Calculated properties

Task: estimate the SCAN result for BiRuAl2O6 (space group R3).
Answer: net spin moment 0.00 μB/atom

Task: estimate the BLYP result for VMn2Tl intermetallic (space group Fm-3m) (remark: doubtful).
Answer: net spin moment 1.12 μB/atom

Q: What does GGA-PBE give for WVS4 (space group P-6m2) (+0.5% uniaxial strain along [1-100])?
A: The net spin moment is 0.13 μB/atom.

Q: What does revPBE give for L10 NiFe (space group P4/mmm) (+3% uniaxial strain along [001])?
A: The net spin moment is 1.67 μB/atom.
Experiment gives unstrained Fe0.5Ni0.5 (alloy, Fm-3m) a saturation moment per atom of 1.69 μB (experimental value quoted from Swartzendruber et al.).

Task: estimate the GGA-PBE result for KNi4In2 intermetallic (space group I4/mcm).
Answer: net spin moment 0.00 μB/atom

Q: What does GGA-PBE give for Ru4PtCu4Al3 intermetallic (space group Cm) (+2% (001) biaxial strain, out-of-plane dimension fixed)?
A: The net spin moment is 0.08 μB/atom.

Q: What does GGA-PBEsol give for NaMo2O4 (sodium molybdenum oxide) (space group I4_1/amd)?
A: The net spin moment is 0.00 μB/atom.

Q: What does r²SCAN give for TaRuCoNi intermetallic (space group F-43m)?
A: The net spin moment is 0.55 μB/atom.

Task: estimate the GGA-PBE result for HFeSe2 (space group Pnnm) (+1% (001) biaxial strain).
Answer: net spin moment 0.24 μB/atom

Q: What does r²SCAN give for Ni6Sr4TeO16 (space group Fmm2)?
A: The net spin moment is 0.00 μB/atom.

Q: What does GGA-PBE give for RuNi2Ga intermetallic (space group Fm-3m) (P = 4 GPa)?
A: The net spin moment is 0.29 μB/atom.

Q: What does GGA-PBEsol give for La2ScFeO6 (lanthanum scandium iron oxide) (space group P4/mmm) (lattice fixed to that of La2ScAlO6)?
A: The net spin moment is 0.23 μB/atom.